[r²SCAN+U] NiCr2O4 in Ima2: enthalpy of formation = -2.03 eV/atom [expt.: NiCr2O4 (phase not stated): formation enthalpy = -1392 kJ/mol (298 K)]
[r²SCAN+rVV10] BiIn3Te2 in I4/mmm: enthalpy of formation = -0.28 eV/atom
[DFT (r2SCAN)] GaMn in R3̄m: enthalpy of formation = -0.17 eV/atom
[DFT (r2SCAN)] Cr2Ga0.25Al0.75C in P63/mmc, random alloy: enthalpy of formation = -0.12 eV/atom
[DFT (r2SCAN)] Pt₃In₀.₅Zr₀.₅ in Pm3̄m, random substitutional alloy: enthalpy of formation = -0.81 eV/atom
[r²SCAN+rVV10] AgInS₁.₂₅Se₀.₇₅ in I4̄2d, random substitutional alloy: enthalpy of formation = -0.53 eV/atom
[DFT (r2SCAN)] γ-NOTa: enthalpy of formation = -2.14 eV/atom
[DFT (r2SCAN)] CrGaNbO₆ in P4₂nm: enthalpy of formation = -2.37 eV/atom
[DFT (r2SCAN)] Pd₀.₅₃₃Cu₀.₄₆₇RhO₂ in R3̄m, random substitutional alloy: enthalpy of formation = -0.75 eV/atom
[DFT (r2SCAN)] Ag₀.₂₅₄Au₀.₇₄₆ in Fm3̄m, random substitutional alloy: enthalpy of formation = -0.04 eV/atom
[DFT (r2SCAN)] CuGa₀.₅Al₀.₅S₂ in I4̄2d, random substitutional alloy: enthalpy of formation = -0.84 eV/atom
[DFT (r2SCAN)] Mg₂O₃Sr in Immm: enthalpy of formation = -2.90 eV/atom
[r²SCAN+U] Sr2Mo0.75Ru0.25O4 in I4/mmm, random alloy (remark: One of its two starts of the spins gave no result, and may have been far lower, so its energies are only upper limits): enthalpy of formation = -2.69 eV/atom
[r²SCAN+rVV10] Mg₀.₈₈₆Cd₀.₁₁₄Se in F4̄3m, random substitutional alloy: enthalpy of formation = -1.37 eV/atom
[r²SCAN+U] Ta₂V₀.₂₅Co₀.₇₅O₆ in P4₂/mnm, random substitutional alloy: enthalpy of formation = -2.87 eV/atom
[r²SCAN+rVV10] GeMnSe₄ in P2/m: enthalpy of formation = -0.43 eV/atom
[DFT (r2SCAN)] Cu2ZnSnS4 in I-4: enthalpy of formation = -0.57 eV/atom [expt.: formation enthalpy = -468 kJ/mol (at 298 K, by reaction calorimetry from simple sulphides)]
[DFT (r2SCAN)] Cr₀.₃₇₅Ca₀.₆₂₅O in Fm3̄m, random substitutional alloy (remark: The cell didn't keep the structure that is given, since it was strained by 5%, so its values are those of a distorted form): enthalpy of formation = -2.63 eV/atom
[DFT (r2SCAN)] Co0.254Pt0.746 in Fm-3m, random alloy: enthalpy of formation = -0.09 eV/atom
[DFT (r2SCAN)] CrO₉Sr₃Ti₂ in P3̄m1: enthalpy of formation = -3.19 eV/atom
[DFT (r2SCAN)] Ge₀.₅Sn₀.₅O₂ in P4₂/mnm, random substitutional alloy: enthalpy of formation = -1.80 eV/atom
[r²SCAN+U] O₃SiV in C2/c: enthalpy of formation = -2.74 eV/atom
[DFT (r2SCAN)] HNb in Cccm: enthalpy of formation = -0.28 eV/atom
[r²SCAN+U] wolframite-type NiMoO4 in P2/c: enthalpy of formation = -1.74 eV/atom [expt.: NiMoO4 (C2/m): formation enthalpy = -251.3 kcal/mol, or -1.816 eV/atom (298 K)]